Formula	Symmetry	System	observed	Method	Remark	Result
1T-chromium ditelluride	P-3m1	-	-	LDA	-	N(E<sub>F</sub>) 0.511 states/eV per atom; Fermi velocity averaged over the Fermi surface 5.054 10⁵ m/s; spin polarization ratio near the Fermi energy 59.82 %; maximum local spin moment 2.424 μ_B
PdRuGe<sub>2</sub>	Pmc2<sub>1</sub>	-	-	PET-OMAD-S (machine-learned potential)	without LO-TO splitting	ω<sub>max</sub>(Γ) 278 cm⁻¹
ordered Ge<sub>0.25</sub>Si<sub>0.75</sub>	Pmn2<sub>1</sub>	-	Ge0.25Si0.75 (diamond-type random alloy, Fd-3m): highest zone-centre phonon 502 cm⁻¹ (film, 300 K, Raman scattering)	GFN1-xTB (tight binding)	without LO-TO splitting	ω<sub>max</sub>(Γ) 440 cm⁻¹
Al<sub>2</sub>Ni<sub>2</sub>CoTi	P3m1	biaxial ε<sub>∥</sub> = +1%, (0001) plane	-	LDA (VWN)	-	density of states N(E) averaged over approximately E<sub>F</sub> ± 0.2 eV 0.811 states/eV per atom
cubic tin monotelluride	-	-	shear modulus 20.8 GPa (isotropic average of measured elastic constants), Young's modulus 51.2 GPa (ultrasonic pulse echo), C11 109.3 GPa (cubic, 293 K), C12 2.1 GPa (298 K), C44 11.72 GPa (298 K), Poisson's ratio 0.267 (isotropic average of measured elastic constants)	r²SCAN+SOC	-	Voigt–Reuss–Hill shear modulus 29.92 GPa; E<sub>Hill</sub> 73.13 GPa; C11 124.3 GPa; C12 3.68 GPa; C44 17.93 GPa; Poisson's ratio from the Hill-averaged bulk and shear moduli 0.222
InAl2Sb3	Cm	Cm order with 50% unlike pairs	-	MACE-MPA-0 (machine-learned potential)	-	enthalpy of formation -0.14 eV atom⁻¹
Ga<sub>3</sub>B<sub>3</sub>N<sub>5</sub>P	P3m1	-	-	r²SCAN+rVV10	-	density of states N(E) averaged over approximately E<sub>F</sub> ± 0.4 eV 0.114 states/eV per atom
hafnium trisulfide (HfS<sub>3</sub>)	P2<sub>1</sub>/m	biaxial ε<sub>∥</sub> = +4.5%, (001) plane	-	r²SCAN+rVV10	-	volume 21.6 Å^3/atom
Al<sub>2</sub>LuLaO<sub>6</sub>	I-42m	pressure: 1.5 GPa	-	HSE06+D3(BJ)-ATM	-	theoretical energy band gap 5.37 eV
WNbSe<sub>4</sub>	P-3m1	-	-	rev-vdW-DF2	-	enthalpy of formation -0.70 eV atom⁻¹
rocksalt mercuric telluride	Fm-3m	-	HgTe (F-43m): density 8.17 g/cm³	GGA-PBEsol	-	calculated density 10.08 g/cm³; mean nearest-neighbor separation 3.001 Å; a-axis lattice constant 6.002 Å; ⟨d<sub>NN</sub>⟩ (Hg site, 6-fold coordination) 3.001 Å
Cd<sub>3</sub>SnSe<sub>2</sub>Te<sub>2</sub>	P4mm	-	-	rev-vdW-DF2	-	volume 26.7 Å^3/atom